Simulation summary

Compound, Space group, Functional, Remark, Result, expt.
cubic InAs, F-43m, DFT (PBE), "doubtful: the k-mesh, or the interpolation on it, may be too coarse", G_Hill 20.05 GPa; VRH-averaged elastic modulus E 52.83 GPa; elastic stiffness constant C11 66.33 GPa; elastic stiffness constant C12 39.34 GPa; elastic stiffness constant C44 26.14 GPa; Poisson's ratio (Voigt–Reuss–Hill average) 0.318, "shear modulus 28 GPa, Young's modulus 74 GPa, C11 83.4 GPa (zincblende), C12 45.3 GPa (cubic ZnS structure), C44 39.5 GPa (293 K), Poisson's ratio 0.28 (polycrystal)"
AgCuNiSn intermetallic, F-43m, PET-OMat-S (machine-learned potential), -, G_Hill 29.58 GPa; VRH-averaged elastic modulus E 81.65 GPa; elastic stiffness constant C11 126.8 GPa; elastic stiffness constant C12 107.1 GPa; elastic stiffness constant C44 59.07 GPa, -
tungsten molybdenum nitride (W2MoN3), Cm, PET-MAD-S 1.6 (machine-learned potential), -, G_Hill 124.3 GPa; VRH-averaged elastic modulus E 330.2 GPa; Poisson's ratio (Voigt–Reuss–Hill average) 0.329; vL (polycrystal) 5.931 km s⁻¹; aggregate shear-wave velocity VS 2.997 km s⁻¹; Debye temperature (elastic) 462.5 K, -
scandium gallium oxide (ScGaO3), C2/m, SevenNet-l3i5 (machine-learned potential), -, G_Hill 63.47 GPa; VRH-averaged elastic modulus E 166.1 GPa; Poisson's ratio (Voigt–Reuss–Hill average) 0.308; vL (polycrystal) 7.178 km s⁻¹; aggregate shear-wave velocity VS 3.779 km s⁻¹; Debye temperature (elastic) 547.2 K, -